* WReB6 (No. 160): r2SCAN volume 9.1 A^3/atom
* Th3P4-type Zr3N4: r2SCAN+rVV10 volume 11.0 A^3/atom; vs experimental value: volume = 10.94 Å³/atom (diffraction)
* RbRh2As2 (I4/mmm): PBE volume 23.2 A^3/atom
* CsZrF5 (No. 15): r2SCAN volume 19.6 A^3/atom
* ZrRhAs (No. 62): r2SCAN volume 16.5 A^3/atom
* Be3ZnPo2Te2 (Pm): r2SCAN+rVV10 volume 25.0 A^3/atom
* KBICl3 (P21): r2SCAN volume 30.0 A^3/atom
* Sc5Ga7O18 (P31m): r2SCAN volume 10.8 A^3/atom
* SmPtAgSn2 (P4/nmm): r2SCAN volume 22.7 A^3/atom
* Ba4O3Cl2 (No. 164): r2SCAN volume 27.6 A^3/atom
* Ba3AlGeF5 (R-3m): r2SCAN volume 21.1 A^3/atom
* Na4V2O7 (No. 19): r2SCAN volume 14.5 A^3/atom
* Na3YCl6 (R3): r2SCAN+rVV10 volume 25.4 A^3/atom; vs experimental value: Na3YCl6 (P21/c): volume = 25.23 Å³/atom (293 K, diffraction)
* Lu3Zr4Pd8 (No. 139): r2SCAN volume 18.9 A^3/atom
* double perovskite Ca3TeO6: r2SCAN volume 13.0 A^3/atom
* Li2Ca2O3 (R-3m): r2SCAN volume 11.4 A^3/atom